Simulation summary

At the hybrid DFT (HSE06) level, MnOsAl (P4/nmm) shows a softest optical mode frequency at q = 0 (negative if unstable) of 126.7 cm-1.
At the DFT (PBEsol) level, tetragonal CsLiO (P4/nmm) shows a crystal density of 4.810 g/cm^3, a mean nearest-neighbour distance of 2.327 Å, an a of 3.553 Å, a lattice constant c of 8.523 Å and a mean distance d_avg of the 8 nearest atoms from the Cs site of 2.973 Å.
At the ωB97X level, tetragonal CuHg2GaSe4 (I-4) shows a calculated energy band gap of 4.48 eV.
According to AFQMC, NaInSiO4 (I-4) has an E_coh of 5.089 eV/atom.
According to SG4, LiSr2AuO4 (P4/mmm) has a directional harmonic mean hole mass ⟨1/m_h*⟩⁻¹ of 1.267 m_0, a G_VRH of 49.85 GPa, an E_Hill of 127.2 GPa, a second-order elastic constant C11 of 238.4 GPa and a second-order elastic constant C12 of 55.06 GPa.
According to MACE-MPA-0 (machine-learned potential), cubic Sr3CaO4 (Pm-3m) has a volume of 16.8 Å3/atom.
At the DFT (r2SCAN) level, monoclinic TaWSe3S (Pm) (biaxially strained by +1.5% in the (001) plane) shows a density of electronic states g(E) within roughly 0.2 eV on either side of the Fermi level of 0.446 states/eV per atom.
According to PET-OMat-S (machine-learned potential), IrSi2 (Pnnm) has an elastic-constant Debye temperature T_D of 392.3 K.
According to PBEsol+DMFT, TaW2Mo (Immm) has a largest screened d-shell local moment in the paramagnetic phase of 0.068 Bohr magnetons, a largest instantaneous d-shell magnetic moment of 1.710 Bohr magnetons and a quasiparticle mass enhancement of 1.018.
At the DFT (r2SCAN) level, tetragonal Mg2AuAlTe4 (I-42m) (remark: without LO-TO splitting) shows an ω_max(Γ) of 306 cm-1.
According to DFT (r2SCAN), B2 RuAl (Pm-3m) (-2.4% strain applied along the [001] axis) has a ρ_ab (phonon-limited, 300 K) of 6.697 μΩ-cm, a phonon resistivity ρ_ph parallel to c at T = 300 K of 6.479 μΩ-cm, an electron-phonon coupling parameter of 0.379 and an electronic MFP λ_e (T = 300 K) of 9.082 nm. Experiment gives unstrained RuAl (Pm-3m) a resistivity of 14.3 μΩ cm (polycrystal, 300 K, van der Pauw).
At the r2SCAN+rVV10 level, monoclinic CoPb2I6 (C2/m) shows a softest optical mode frequency at q = 0 (negative if unstable) of 12.95 cm-1.